Compound, Space group, Method, Remark, Result, experiment
CuPtIrS4, Imma, DFT-r2SCAN, -, S 3p electron count per atom (filled states) 4.5; occupied S 3p band center relative to the valence band maximum -4.47 eV, -
Ra2BiNbO6, R-3, DFT-r2SCAN, -, in-plane electron effective mass m*ab 1.1 m_0; effective mass of electrons along the crystallographic c axis 1.2 m_0, -
MgCd3Se4, #215, r2SCAN+rVV10 shifted to the HSE06 gap, -, α at 589 nm (direct transitions only) 2.0 per μm; theoretical maximum power conversion efficiency of a 0.5 μm thick solar cell from direct absorption 21.0 %, -
Mn5(HAsO4)2(AsO4)2·4H2O, C2/c, r2SCAN+U shifted to the HSE06 gap, -, photon energy hν at the 1 per micron onset of direct absorption 4.62 eV; theoretical absorption threshold measured from the band-gap energy 0.88 eV; photon energy hν at the 10 per micron onset of direct absorption 5.80 eV; α at 589 nm (direct transitions only) 0.00 per μm; theoretical maximum power conversion efficiency of a 0.5 μm thick solar cell from direct absorption 0.0 %, -
Co3Ni2, #123, DFT-r2SCAN, -, N(EF) 0.68 per eV per atom, -
Sr3InO, #12, r2SCAN+rVV10, -, unscreened plasma frequency 2.39 eV; Fermi velocity vF (rms) 4.15 ×10⁵ m/s; resistivity–mean free path product (ρλ) 39.1 ×10⁻¹⁶ Ω m²; smallest intraband plasma frequency 1.63 eV; maximum plasma frequency 3.15 eV; ρλ product along the best axis 25.5 ×10⁻¹⁶ Ω m², -
Sb3O4F, #9, DFT-r2SCAN, -, electron effective mass at 11° from the c axis 0.89 m_0; effective electron mass in the b direction 1.6 m_0; electron effective mass at 11° from the normal to the bc plane 4.1 m_0, -
Sr3In4Al2, #12, DFT-r2SCAN, -, real part of the dielectric function at 633 nm 2.5; imaginary dielectric function ε2(633 nm) 29, -
LaY3Mg4, #123, DFT-r2SCAN, "metallic, and in good metals electrons carry most of the heat", Pugh's ratio B/G 1.93; speed of sound (longitudinal) 4.30 km s⁻¹; sound velocity vT (shear mode) 2.38 km s⁻¹; mean sound velocity vm 2.65 km s⁻¹; ΘD 258 K; lower limit of lattice thermal conductivity 0.54 W m⁻¹ K⁻¹, -
Ba2Au3Sn4Sb, #115, DFT-r2SCAN, -, "bare Drude plasma energy 3.56 eV; minimum principal-axis bare plasma energy ħω_p,min 1.71 eV; lowest plasmon energy ħω_pl 11.14 eV; localized surface plasmon resonance quality factor −ε1/ε2 at 633 nm 0.19; solar energy absorption of an opaque layer 40 %; fraction of daylight transmitted by a 10-nm-thick film 24 %", -
LaCuAlGe2, #119, DFT-r2SCAN, -, real part of the dielectric function at 633 nm 1.9; imaginary dielectric function ε2(633 nm) 24, -
C3H6Cl4N3O2P3, #36, r2SCAN+rVV10, -, atomic volume 14.2 Å³ per atom, "volume 15.17 Å³/atom (293 K, diffraction)"
Ba4LaMn3O12, #166, r2SCAN+U, -, atomic volume 14.6 Å³ per atom, -
Ba3Au2In4, #12, DFT-r2SCAN, -, optical reflectivity R at 450 nm 47 %; optical reflectivity R at 550 nm 58 %; optical reflectivity R at 633 nm 58 %; optical reflectivity R at 650 nm 57 %, -
Tl3Sm2ErSe6, #12, r2SCAN+rVV10, -, formation enthalpy -1.60 eV atom⁻¹, -
Mg5Al(OH)13·4H2O, #1, r2SCAN+rVV10, -, atomic volume 8.3 Å³ per atom, -